Computed values

Compound  Space group  Case  experiment  Functional  Calculated energy gap [eV]
MoMg2O5  Cmcm  at 10 GPa  -  DD-r2SCANH  3.68
Ga3BP4  Amm2  -  -  HSEsol  1.49
CdSnO3  R-3  at 10 GPa  CdSnO3 (ilmenite, R-3) at ambient pressure: band gap = 3.07 eV  DFT (LDA)  1.36
Al2O  I4_1/amd  on the lattice of Sc2O  -  DFT-PBEsol  0.00
Sn2As2Te5  P-3m1  -0.5% biaxial strain in the (0001) plane  -  r2SCAN+rVV10  0.19
MoW3O12  I4mm  -2% biaxial strain in the (110) plane  -  GW (G₀W₀@r2SCAN)  1.09
Gd3CdO  R-3m  -2% uniaxial strain along [0001]  -  HISS  0.00
BeZn5S4Te2  P3m1  -  -  rSCAN  0.77
PbSbNO2  P4/mmm  -  -  DFT-PBEsol  0.00
Sn4S6SeTe  R3m  +3.6% shear strain between [11-20] and [0001]  -  PBE0  1.64
MnGeSe4  P2/m  spins alternating (100) planes  -  DFT-HSE06  0.00
AlY3O6  R3  at 9 GPa  -  WC  4.64
Zr2TiC2  Immm  on the lattice of HfZr2C2  -  AM05  0.00
Mn4WTi5  P4/mmm  at 12 GPa  -  DFT-HSE06  0.00
Al2In3N5  C2/m  -  Al0.40In0.60N (alloy, P63mc): optical gap = 2.3 eV (film, 298 K, apparent gap, high residual carrier concentration, optical transmittance)  evGW@r2SCAN  2.42
chalcopyrite SnZnP2  I-42d  -2% biaxial strain in the (001) plane  unstrained SnZnP2 (I-42d): band gap = 1.68 eV  B3LYP  1.96
Ag3W5  Cmm2  -  -  r2SCAN+SOC  0.00
Ba2FeCu3Ga10  Cm  at 7.5 GPa  -  DFT-HSE06  0.00
PbHgLa  P6_3mc  -  -  HISS  0.00
PdIrNi4Ge2  P-4m2  -  -  DFT-HSE06  0.00
Ga2S2Te  I4_1md  -  -  DFT-HSE06  3.07
GaInTe3  Cmc2_1  -  -  v2-sregTM  0.80
Sb2S3  R-3c  -  Sb2S3 (orthorhombic, Pnma): band gap = 1.7 eV (300 K)  HSEsol  1.82
BiO2  C2/c  +3% biaxial strain in the (001) plane  unstrained BiO2 (monoclinic, C2/c): optical gap = 2.0 eV (powder, UV-Vis diffuse reflectance)  TASK  1.57